Simulation summary

[r2SCAN] CuEuFS (P4/nmm, tetragonal): maximum local spin moment = 6.563 Bohr magnetons
[PET-OMAD-S (machine-learned potential)] In₂O₇Si₂ (C2/m, monoclinic), -0.8% uniaxial strain along [001]: mean atomic volume = 12 Å^3/atom; vs lab value: unstrained In2O7Si2 (C2/m): volume = 11.89 Å³/atom (300 K, diffraction)
[evGW0@PBEsol] Br₂I₄Sn₃ (P3̄m1, trigonal), at 6 GPa: calculated E_g^dir = 1.841 eV
[HSE06] Ag₂S₄SnZn (I4̄2m, tetragonal) (remark: doubtful: it includes the strain energy of another functional's geometry): enthalpy of formation = -0.5 eV atom⁻¹
[PET-OMat-S (machine-learned potential)] Cu₉NiPt₂ (Cmmm, orthorhombic): mean atomic volume = 12 Å^3/atom
[PBEsol] Ta3Co5 (Cmmm), -1.2% uniaxial strain along [010]: DOS near E_F (about ±0.2 eV) = 0.924 states/eV per atom, strain energy per atom = 1.262 meV/atom, σ (uniaxial, tension positive) = -2.600 GPa
[SevenNet-l3i5 (machine-learned potential)] ZrPd2NiGe2 (P-4m2): second-order elastic constant C11 = 162.9 GPa, second-order elastic constant C12 = 139.9 GPa, second-order elastic constant C13 = 108.6 GPa, second-order elastic constant C33 = 265.9 GPa, second-order elastic constant C44 = -58.11 GPa
[HSE06+D3(BJ)] CH7P7O4 (Pc): calculated energy band gap = 2.0 eV